Hf3Si2 [P4/mbm] by optB88-vdW → cell volume per atom 18.2 Å3/atom
SrRhGaO6 [P312] by PBEsol → cell volume per atom 13.5 Å3/atom
C6Cl4S6Fe2 [C2/m], pressure: 2 GPa by r²SCAN+rVV10+SOC → cell volume per atom 22.0 Å3/atom
Pd2Ge [P6_3/mmc] by PET-OMat-S (machine-learned potential) → cell volume per atom 15.3 Å3/atom
W3Ti2Si2C7 [R3m] by PBEsol → cell volume per atom 12.1 Å3/atom
HfLi4Zn [F-43m] by OFR2 → cell volume per atom 15.7 Å3/atom
RbPrO2 [R-3m] by PBEsol → cell volume per atom 18.1 Å3/atom
TiNbO4 [C2/m] by r2SCAN → cell volume per atom 12.8 Å3/atom
TiTa5Ge3 [R3], (0001) plane strained biaxially by +0.8% by PET-OMat-S (machine-learned potential) → cell volume per atom 18.3 Å3/atom
ordered Sn0.5Ge0.25Si0.25P [I-4] by SevenNet-l3i5 (machine-learned potential) (remark: doubtful: it relaxed to a cell whose proportions differ from the given one's by over 8%) → cell volume per atom 24.2 Å3/atom
C6H28N6S6Si2 [P-1] by MACE-MPA-0 (machine-learned potential) → cell volume per atom 11.3 Å3/atom
ScInGaAlSe6 [R3] by r2SCAN → cell volume per atom 24.4 Å3/atom
LaRhNiSnSb [P4/nmm], -2% biaxial strain in the (100) plane by BEEF-vdW → cell volume per atom 20.8 Å3/atom
C10H8Br2Fe [P21], at 4 GPa by rVV10 → cell volume per atom 9.6 Å3/atom [observed: C10H8Br2Fe (P21) at ambient pressure: volume 11.53 Å³/atom (100 K, diffraction)]
FeC4O4 [Ibam] by r²SCAN+rVV10 → cell volume per atom 13.6 Å3/atom
Ti2VPt [Ama2] by r²SCAN+rVV10 → cell volume per atom 14.9 Å3/atom
La4PSe3 [I4/mmm] by r2SCAN → cell volume per atom 28.3 Å3/atom
Co3Al4 [I4/mmm] by MEAM (force field) (remark: doubtful: it relaxed to a cell whose proportions differ from the given one's by over 8%) → cell volume per atom 12.6 Å3/atom
Mg4SiGeO8 [F-43m], -1.5% biaxial strain in the (001) plane by PBEsol → cell volume per atom 9.6 Å3/atom
C5H6N2O4 [P-1] by HSE06+D3 → cell volume per atom 9.5 Å3/atom [observed: volume 9.88 Å³/atom (293 K, diffraction)]
ordered NbMo0.5W0.5PtAl5 [Fmm2], pressure: 5 GPa by PET-OMAD-S (machine-learned potential) → cell volume per atom 14.7 Å3/atom
TaAs [I4_1md] by HSEsol → cell volume per atom 16.8 Å3/atom
Cd4SnSTe2Se2 [C2/m] by PBEsol → cell volume per atom 24.4 Å3/atom
half-Heusler MgCuSb, (001) plane strained biaxially by +1.5% by LDA → cell volume per atom 19.5 Å3/atom [observed: unstrained MgCuSb (F-43m): volume 19.55 Å³/atom (diffraction)]
palmierite-type Ba3Nb2O8 by PET-OMat-S+D3(BJ) (machine-learned potential) → cell volume per atom 17.8 Å3/atom [observed: volume 17.29 Å³/atom (diffraction)]
C7H10O5 [P21] by rVV10 → cell volume per atom 8.7 Å3/atom [observed: volume 9.03 Å³/atom (100 K, diffraction)]
NbSiC2 [P3m1] by r2SCAN → cell volume per atom 12.3 Å3/atom
RbLiSe [P4/nmm] by rev-vdW-DF2 → cell volume per atom 26.8 Å3/atom
Mg3Zn3S2Se4 [P3m1], at 1 GPa by PBEsol → cell volume per atom 22.7 Å3/atom
SiW2AlC2 [P63/mmc] by PBEsol → cell volume per atom 11.3 Å3/atom
CrV2MoO6 [R3] by PBEsol → cell volume per atom 9.6 Å3/atom
CdS [R3m], pressure: 1.5 GPa by PET-MAD-S 1.6 (machine-learned potential) → cell volume per atom 24.8 Å3/atom [observed: CdS (F-43m) at ambient pressure: volume 24.81 Å³/atom (diffraction)]